Simulation summary

At the DFT (r2SCAN) level, Cu<sub>2</sub>In (Cmcm) (remark: without LO-TO splitting) shows a top zone-centre optical mode of 215 cm^-1.
At the PET-OMat-S (machine-learned potential) level, Hf<sub>4</sub>SiC<sub>2</sub>As (P-6m2) shows a minimum optical phonon frequency ω<sub>min</sub> at the Γ point (imaginary modes negative) of 68.39 cm^-1.
According to r2SCAN+D3(BJ)-ATM, Tl6WO12 (R-3) (remark: doubtful) has a one-third of the trace of the high-frequency dielectric tensor of 7.001 and an orientationally averaged refractive index in the long-wavelength limit of 2.646.
According to DFT (r2SCAN), Ta4Au (I4/m) (+2% biaxial strain in the (110) plane) has a cell parameter along the c axis of 3.561 angstrom, a mass per unit volume of 16.83 g/cc, a mean NN distance of 2.839 angstrom, a distance from gold to the closest atom in its first coordination shell of 2.894 angstrom, a first-shell Au bond distance (max.) of 3.561 angstrom and an ε<sub>⊥</sub> (normal to the (110) plane) of -2.172 %.
According to mBEEF, Nb<sub>4</sub>AsP<sub>3</sub> (C2) (+1.5% biaxial strain in the (001) plane, other dimensions held) has an electronic density of states near the Fermi level (within about 0.2 eV) of 0.123 states/eV per atom.
At the DFT (r2SCAN) level, Ba<sub>2</sub>Ta<sub>2</sub>O<sub>7</sub> (Imma) (remark: without LO-TO splitting) shows a top zone-centre optical mode of 847 cm^-1.
At the DFT (PBEsol) level, Ge<sub>2</sub>SnN<sub>4</sub> (R3m) shows an elastic tensor component C<sub>33</sub> of 430.8 GPa, an elastic tensor component C<sub>44</sub> of 114.2 GPa, a ν (Hill average) of 0.247, an empirical-model Hv of 18.90 GPa, a polycrystalline longitudinal sound velocity of 7.369 km/s and a transverse sound velocity v<sub>t</sub> of the polycrystalline aggregate of 4.273 km/s.
According to PET-MAD-S 1.6 (machine-learned potential), Hf2SnN (R-3m) (on the lattice of Ti2SnN) has a minimum optical phonon frequency ω<sub>min</sub> at the Γ point (imaginary modes negative) of 113.2 cm^-1.
In experiments on SrBi2O4 (C2/m), a = 19.301, b = 4.356, c = 6.105 Å (X-ray powder diffraction, on the paper's own axes) and the density is 7.392 g/cm³ (from XRD lattice parameters). At the r2SCAN+D3(BJ) level, SrBi<sub>2</sub>O<sub>4</sub> (C2/m) shows a lattice parameter along the a axis of 19.27 angstrom, a lattice constant b of 4.328 angstrom, a cell parameter along the c axis of 6.036 angstrom, a mass per unit volume of 7.532 g/cc, a mean NN distance of 2.126 angstrom and a cell angle beta (conventional cell) of 93.90 °.
According to DFT (r2SCAN), AgIr<sub>7</sub> (P4/mmm) (-0.5% biaxial strain in the (110) plane) has a lattice parameter along the a axis of 2.724 angstrom, a cell parameter along the c axis of 15.63 angstrom, a mass per unit volume of 20.82 g/cc, a mean NN distance of 2.680 angstrom, a distance from iridium to the closest atom in its first coordination shell of 2.648 angstrom and a first-shell Ir bond distance (max.) of 2.887 angstrom.
At the revTPSS level, PdAuSn (F-43m) shows an electronic density of states near the Fermi level (within about 0.2 eV) of 0.465 states/eV per atom and an average Fermi velocity of 9.527 10⁵ m/s.
At the SevenNet-l3i5 (machine-learned potential) level, Nb<sub>2</sub>VFe<sub>3</sub>Ir<sub>3</sub>Ni<sub>3</sub> (P-1) shows a bulk modulus B of 240 GPa.
At the DFT (r2SCAN) level, SrZnCdF<sub>6</sub> (P312) (-1% biaxial strain in the (0001) plane) (remark: without LO-TO splitting) shows a top zone-centre optical mode of 435 cm^-1.
According to MACE-MPA-0 (machine-learned potential), Lu<sub>4</sub>Se<sub>3</sub>O<sub>4</sub> (Amm2) has a cell volume per atom of 17.0 Å³ per atom.
At the DFT-LDA level, Y<sub>2</sub>NiCuC (P4/mmm) shows an E<sub>form</sub> of -0.30 eV per atom.
At the PET-OMat-S (machine-learned potential) level, TiNiPd<sub>2</sub> (P4/mmm) shows a minimum optical phonon frequency ω<sub>min</sub> at the Γ point (imaginary modes negative) of 122.0 cm^-1.